Computed values

DFT-r2SCAN run on Ba2AlAsO6 [Fm-3m] finished: mean electron effective mass = 0.22 electron masses
MACE-MPA-0 (machine-learned potential) run on Mo8Ta [I4/mmm, #139], shear strain of +1.5% between the [001] and [100] directions finished: lowest optical phonon at the zone centre (negative if imaginary) = 125.8 cm⁻¹
HSE06+D3(BJ) run on ZrNbSe2Te2 [P2/m] finished: bulk modulus = 46 GPa
r2SCAN+SOC run on Zn2ScSb [I4/mmm, #139] finished: density of states within about 0.2 eV of the Fermi level = 0.545 states/eV per atom, mean Fermi velocity = 6.178 10⁵ m/s
DFT-r2SCAN run on ZnSr2O2Br2 [C2/m, #12] finished: lowest optical phonon at the zone centre (negative if imaginary) = 61.15 cm⁻¹, mean electronic relative permittivity = 3.500, long-wavelength refractive index (mean over directions) = 1.871
r2SCAN+D3(BJ) run on MoZr3S4Se2Te2 [P1, #1] finished: formation energy = -1.21 eV per atom
DFT-HSE06 run on ordered InP0.25As0.75 [P-4m2, #115] finished: computed smallest direct gap = 0.622 eV
HSE06+D3(BJ) run on bismuth(III) telluride [C2/m, #12] finished: computed band gap = 0.86 eV [lab value: Bi2Te3 (rhombohedral tetradymite, R-3m): band gap = 0.15 eV (spectroscopy)]
DFT (LDA) run on ordered In0.25Al0.25Ga0.5Te0.25Se0.75 [Cm, #8] finished: volume = 26.1 Å³ per atom
MACE-MPA-0+D3(BJ) (machine-learned potential) run on AlSc3GeO8 [Cm, #8] finished: volume = 11.3 Å³ per atom
LDA+SOC run on RuNb5 [P4/mmm, #123] finished: density of states within about 0.2 eV of the Fermi level = 0.809 states/eV per atom
M06-SX run on Mg2AuAl3 [R-3m] finished: density of states within about 0.2 eV of the Fermi level = 0.254 states/eV per atom
PET-OMat-S+D3(BJ) (machine-learned potential) run on SrNa2I4 [C2/m, #12] finished: bulk modulus = 14 GPa
PBEsol+SOC run on ordered Ga0.5Al0.5N [R-3m, #166], pressurized to 1.5 GPa finished: computed smallest direct gap = 2.923 eV
DFT-HSE06 run on ordered BeHgS0.5Te1.5 [Pmm2, #25] finished: lattice constant a = 4.102 Å, lattice constant b = 4.167 Å, lattice constant c = 12.17 Å, density = 6.660 g/cm³, mean distance to the nearest neighbour = 2.512 Å, shortest distance from Hg to its first shell of neighbours = 2.584 Å
DFT-PBEsol run on Ga3PAsSb [Imm2, #44] finished: bulk modulus = 66 GPa
DD-RSH-CAM run on rubidium iodate [R3m, #160] finished: computed band gap = 5.71 eV [lab value: band gap = 4.0 eV (powder)]
rMS-RPBEl run on ZnBeSeTe [Pmm2, #25], uniaxially strained by +1% along [001] finished: energy relative to the unstrained cell = 0.520 meV/atom, uniaxial stress, positive in tension = 0.671 GPa
r2SCAN+D4 run on orthorhombic silicon disulfide, uniaxially strained by -2.25% along [010] finished: volume = 24.4 Å³ per atom [lab value: unstrained SiS2 (Ibam): volume = 24.65 Å³/atom (diffraction)]
DFT-PBEsol run on AgNiTe2 [R-3m] finished: density of states within about 0.2 eV of the Fermi level = 0.580 states/eV per atom, mean Fermi velocity = 6.190 10⁵ m/s, shear modulus (Hill average) = 25.04 GPa, Young's modulus (Hill average) = 68.24 GPa, elastic constant C11 = 116.4 GPa, elastic constant C12 = 53.50 GPa
DFT-r2SCAN run on SnRbAs [P3m1, #156] finished: computed smallest direct gap = 0.569 eV
DFT-PBEsol run on Ga2InBAs2P2 [Cm, #8] (remark: doubtful: the gap is so narrow that the bands may be inverted) finished: mean electron effective mass = 0.10 electron masses
DFT-PBEsol run on AcSeCl [F-43m, #216] finished: mean electronic relative permittivity = 5.155, long-wavelength refractive index (mean over directions) = 2.271, birefringence (extraordinary less ordinary index) = 0.000
SOGGA run on InHg2AgS4 [I-42m, #121], uniaxially strained by +2% along [001] finished: energy relative to the unstrained cell = 0.742 meV/atom, uniaxial stress, positive in tension = 0.505 GPa